DFT results

KHgAs (P6_3/mmc, hexagonal) by HSEsol => net spin moment 0.00 μ_B/atom
SrFe2O4 (Ama2, orthorhombic) by r2SCAN+U => calculated smallest direct gap 3.58 eV
Rb3Bi2Br9 (P1, triclinic) by r2SCAN+rVV10 => ΔH_f -1.34 eV/atom
Ca2FeSbO6 (P2_1/m, monoclinic) by r2SCAN+U => net spin moment 0.00 μ_B/atom
Fe3AlO6 (R3) by PBE => largest local moment 3.54 μB, magnetisation μ_0M 0.59 T, energy advantage of parallel spin alignment over the best alternative arrangement -201 meV per magnetic atom
Mn2FeCo2 (I4/mmm, tetragonal) by r²SCAN => D_calc 7.81 g/cm³, cohesive energy E_c 4.32 eV/atom, N(E_F) 0.18 per eV per atom
NaV2O4 (P2_1/m, monoclinic) by r2SCAN+U (remark: the magnetic order is undecided) => largest local moment 1.37 μB, magnetisation μ_0M 0.42 T, energy advantage of parallel spin alignment over the best alternative arrangement 0.0 meV per magnetic atom
La2SnTe3 (P-4m2) by HSEsol => mean atomic volume 30.7 Å³/atom
Mn4AsBr5 (P1) by r2SCAN+U => ΔH_f -0.93 eV/atom
NiF3 (R-3), transition: Curie by r2SCAN linear response, Monte Carlo => Curie temperature from linear response 106 K
Sb2TeSe2 (R3m) by rev-vdW-DF2 => net spin moment 0.00 μ_B/atom
Sr3InGeI5 (P3m1, trigonal) by optB86b-vdW => net spin moment 0.00 μ_B/atom
Mo3SeS3 (R-3, rhombohedral) by r²SCAN => D_calc 5.64 g/cm³, decomposition energy ΔE_d (compound minus competing phases) 35 meV atom⁻¹, cohesive energy E_c 4.79 eV/atom, N(E_F) 0.62 per eV per atom
Tm2Tc2O7 (Fd-3m, cubic) by r²SCAN => ΔH_f -2.79 eV/atom
CsMoCl3 (Cmcm) by r2SCAN+U+rVV10 => stabilization energy of the best altermagnetic state over the best non-altermagnetic state 0.4 meV per magnetic atom, average altermagnetic spin splitting 0.010 eV, maximum altermagnetic spin splitting 0.04 eV
Li2MnI4 (I-42m, tetragonal) by r2SCAN+U (remark: the magnetic order is undecided) => net spin moment 0.71 μ_B/atom
LaAcNi2O6 (R32, rhombohedral), double counting: fixed, kelvin: 600 by PBEsol+DMFT at 600 K with a fixed double counting => magnetic-ion contribution to the states at the poorer edge of the DMFT gap (0 if there is no gap or a wide band sets it) 0.0 %
LiTiVO4 (P4_1, tetragonal), element: Li by r2SCAN+U => largest strain induced by full lithium uptake 0.4 %, mean potential for lithium intercalation 1.71 V, specific capacity Q at full Li insertion 152 mAh/g
TcCo2Pd2 (P6_3/mmc, hexagonal) by r²SCAN => net spin moment 0.00 μ_B/atom
V2OsBeP2 (P-4m2, tetragonal) by r2SCAN+rVV10 => ΔH_f -0.56 eV/atom
NaSbF6 (Fm-3m) by PBE => mean atomic volume 19.3 Å³/atom [measured: volume = 17.13 Å³/atom (diffraction)]
orthorhombic yttrium manganite by r2SCANh => r2SCANh band gap 1.27 eV, offset of the lowest direct bandgap above the fundamental bandgap with the r2SCANh hybrid functional 0.00 eV [measured: YMnO3 (hexagonal, P63cm): optical gap = 1.28 eV (single crystal, 298 K, absorption edge)]
Li2SrSiS4 (I-42m) by r²SCAN => net spin moment 0.00 μ_B/atom
H3PO2 (P2_1, monoclinic) by r2SCAN+D4 => ΔH_f -1.05 eV/atom [measured: H3PO2 (phase not stated): formation enthalpy = -144 kcal/mol]